{"compound": "gamma-TaNO", "system": "-1.5% uniaxial strain along [010]", "method": "HSE06@PBE", "computed lowest direct bandgap [eV]": 3.738, "expt.": "unstrained TaNO (C2/m): smallest direct gap = 2.59 eV (powder, optical)"}
{"compound": "Zn2SSe", "space_group": "P3m1, trigonal", "system": "+1.5% biaxial strain in the (0001) plane, other dimensions held", "method": "HSE06@PBE", "computed lowest direct bandgap [eV]": 2.685}
{"compound": "AlInPAs", "space_group": "Pmm2, orthorhombic", "system": "+1% uniaxial strain along [001]", "method": "HSE06@PBE", "computed lowest direct bandgap [eV]": 1.776}
{"compound": "Al3InO6", "space_group": "R3, rhombohedral", "system": "+2% biaxial strain in the (0001) plane, other dimensions held", "method": "HSE06@PBE", "computed lowest direct bandgap [eV]": 5.151}
{"compound": "ClF3", "space_group": "Cmc2_1, orthorhombic", "method": "PBE0", "computed lowest direct bandgap [eV]": 5.580}
{"compound": "h-BN", "space_group": "P6_3/mmc, hexagonal", "system": "+1.5% uniaxial strain along [1-100]", "method": "GLLB-SC", "computed lowest direct bandgap [eV]": 6.305, "expt.": "BN (hexagonal (h-BN), P63/mmc): smallest direct gap = 6.45 eV (film, doped, 300 K, photocurrent excitation spectroscopy)"}
{"compound": "cuprite-type Ag2O", "system": "-0.75% uniaxial strain along [110]", "method": "PW91", "remark": "doubtful: the gap is so narrow that the bands may be crossed or inverted", "computed lowest direct bandgap [eV]": 0.048, "expt.": "unstrained Ag2O (Pn-3m): band gap = 1.4 eV"}
{"compound": "MgSn5Se6", "space_group": "P4mm, tetragonal", "method": "rev-vdW-DF2", "remark": "doubtful: the gap is so narrow that the bands may be crossed or inverted", "computed lowest direct bandgap [eV]": 0.427}